Calculated properties

Co1 Cu1 Ni1 Sn1 in No. 47 by GGA-PBEsol → mean atomic volume 13 Å³/atom
Al2 As3 P1 Sr3 in No. 5 by PET-OMat-S (machine-learned potential) → mean atomic volume 27 Å³/atom
Hf4Pt3NiGe4 in R3m by r²SCAN+rVV10 → mean atomic volume 18 Å³/atom
MgAs2O6 in P-31m, -0.8% uniaxial strain along [11-20] by DFT-LDA → mean atomic volume 10 Å³/atom
Bi1 In4 P3 in No. 215 by DFT-LDA → mean atomic volume 27 Å³/atom
Al2 Ga1 N4 Sc1 in No. 65, +1.2% [100] uniaxial strain by GGA-PBEsol → mean atomic volume 9 Å³/atom
Bi2 K2 Pb1 Sn1 in No. 156 by r²SCAN → mean atomic volume 39 Å³/atom
Au3 Bi1 Sb2 Sn6 in No. 12 by HSE → mean atomic volume 26 Å³/atom
Cl5 F1 Fr2 Ga1 Na1 in No. 107 by GGA-PBEsol → mean atomic volume 26 Å³/atom
Mo1 Ru3 Si2 in No. 123 by TPSS → mean atomic volume 13 Å³/atom
N3 Ta2 Zr1 in No. 190 by r²SCAN-L → mean atomic volume 12 Å³/atom
Al7In in Fm-3m by PET-OMAD-S (machine-learned potential) → mean atomic volume 17 Å³/atom
Bi2 Ca1 O6 Zr1 in No. 146, under 3 GPa pressure by r²SCAN+D3(BJ) → mean atomic volume 14 Å³/atom
Al1 Au1 Se2 in No. 15 by r²SCAN → mean atomic volume 22 Å³/atom
Cu4 Hf1 Sc1 in No. 123 by r²SCAN → mean atomic volume 15 Å³/atom
GaNbO4 in I41md by GGA-PBEsol → mean atomic volume 11 Å³/atom; vs measured: GaNbO4 (C2): volume = 12.59 Å³/atom (diffraction)
CsSrH2F in P4/mmm by PET-MAD-S 1.6 (machine-learned potential) → mean atomic volume 22 Å³/atom
Ni1 Ru1 Ta1 W1 in No. 47 by HSE → mean atomic volume 14 Å³/atom
Bi1 Cs2 F5 O1 in No. 107 by r²SCAN → mean atomic volume 23 Å³/atom
Ba1 Ca2 Cs2 Se4 in No. 12 by PET-OMAD-S (machine-learned potential) → mean atomic volume 38 Å³/atom
BaSBr in Immm by HSE → mean atomic volume 36 Å³/atom
La6 P2 S1 Se3 in No. 5 by r²SCAN → mean atomic volume 28 Å³/atom
Ca2 O6 Sc1 Ta1 in No. 123 by GGA-PBEsol → mean atomic volume 13 Å³/atom
C1 O1 Ti2 in No. 160 by OFR2 → mean atomic volume 10 Å³/atom
Hf2 Te6 Ti1 in No. 164 by rVV10 → mean atomic volume 30 Å³/atom
O3 S3 Sn4 in No. 8 by rVV10 → mean atomic volume 21 Å³/atom
Cs2Ag2ZrS3Se in P1 by GGA-PBEsol → mean atomic volume 29 Å³/atom
Au1 Ba2 Cu1 O4 in No. 123, -2% equibiaxial strain in (100) by SevenNet-0 (machine-learned potential) → mean atomic volume 17 Å³/atom
Ge2 Si5 Sn1 in No. 111, -1% [001] uniaxial strain by SG4 → mean atomic volume 22 Å³/atom
L12 ZrPt$_3$ in No. 221 by DFT-LDA → mean atomic volume 16 Å³/atom; vs measured: volume = 15.88 Å³/atom (diffraction)
Hf1 Se3 Te1 Zr1 in No. 156, -1% equibiaxial strain in (0001) by r²SCAN+rVV10 → mean atomic volume 26 Å³/atom
Hf2PdN in R-3m by r²SCAN+rVV10 → mean atomic volume 15 Å³/atom